First-principles data

Sc2GeSb2Te7 (P-3m1); HSE06 hybrid DFT; computed widest gap in the density of states around EF: 0.609 eV; computed energy of the lowest unoccupied state relative to the highest occupied state: 0.609 eV
SnZnSSe, In substituting for Zn in a sheet, 1 in 9; HSE12s (remark: doubtful: the k-mesh, or the interpolation on it, may be too coarse); computed widest gap in the density of states around EF: 1.449 eV; net μ_spin per cell: 1 μB; maximum atom-resolved spin moment: 0.159 μB
BeZnSeTe (Pmm2), neutral Te interstitial, cell size N_atoms = 32; optPBE-vdW; computed widest gap in the density of states around EF: 1.380 eV; computed energy of the lowest unoccupied state relative to the highest occupied state: 1.380 eV
Hf3TiS4Se4 (P-3m1), Cl at the S position (site 2 of 2), 1 of 12 replaced; HSE06+D3(BJ); computed widest gap in the density of states around EF: 0.392 eV; computed energy of the lowest unoccupied state relative to the highest occupied state: 0.000 eV
stannite Cu2HgSiTe4, Ga at the Cu position, 1 of 8 replaced; HSE06 hybrid DFT; computed widest gap in the density of states around EF: 0.562 eV; computed energy of the lowest unoccupied state relative to the highest occupied state: 0.000 eV
MgZn3Sn2O8 (Imm2), neutral O vacancy (next to 1 Sn and 3 Zn), 28-atom cell; DFT (PBEsol); computed widest gap in the density of states around EF: 0.840 eV; computed energy of the lowest unoccupied state relative to the highest occupied state: 0.840 eV
CsLiCd3O4 (Cm), neutral Cd vacancy (site 3 of 3), cell size N_atoms = 27; HISS; computed widest gap in the density of states around EF: 1.655 eV; computed energy of the lowest unoccupied state relative to the highest occupied state: 0.121 eV; net μ_spin per cell: 2 μB; maximum atom-resolved spin moment: 0.484 μB
Zr2Ge3SiN8 (Imm2), neutral Zr vacancy, 28-atom cell; SCAN; computed widest gap in the density of states around EF: 0.587 eV; computed energy of the lowest unoccupied state relative to the highest occupied state: 0.000 eV
Ca2PtO4 (Cmmm); vdW-DF3-opt2; computed widest gap in the density of states around EF: 1.243 eV; computed energy of the lowest unoccupied state relative to the highest occupied state: 1.243 eV
BaCa2P2 (P-3m1), neutral Ca vacancy, cell size N_atoms = 45; DFT-LDA; computed widest gap in the density of states around EF: 1.267 eV; computed energy of the lowest unoccupied state relative to the highest occupied state: 0.000 eV
Sn2PtSe6 (P-31m); HSE06 hybrid DFT; computed widest gap in the density of states around EF: 1.515 eV; computed energy of the lowest unoccupied state relative to the highest occupied state: 1.515 eV
Li2SiO3 (Cmc21); LAK; computed widest gap in the density of states around EF: 6.212 eV; computed energy of the lowest unoccupied state relative to the highest occupied state: 6.212 eV
CdFe2O4 (I41/amd), neutral F interstitial, 28-atom cell; HISS; computed widest gap in the density of states around EF: 1.854 eV; computed energy of the lowest unoccupied state relative to the highest occupied state: 1.854 eV; net μ_spin per cell: 1 μB; maximum atom-resolved spin moment: 4.209 μB [experiment: CdFe2O4 (Fd-3m): band gap = 2.3 eV (n-type electrode)]
GaB3N3P (P3m1), S at the N position (next to 1 B), 3.7% S doping; DFT-LDA; computed widest gap in the density of states around EF: 0.580 eV; computed energy of the lowest unoccupied state relative to the highest occupied state: 0.000 eV
SO3 (P2_1/c), H at the O position (site 1 of 3), 1 of 24 replaced; DFT-LDA; computed widest gap in the density of states around EF: 3.328 eV; computed energy of the lowest unoccupied state relative to the highest occupied state: 0.764 eV
beta-V2O5, Li at the vanadium position (4-fold site), 1 of 8 replaced; r2SCAN0 (remark: doubtful); computed widest gap in the density of states around EF: 1.411 eV [experiment: undoped V2O5 (orthorhombic layered (Pmmn)): optical gap = 2.38 eV (optical reflectance)]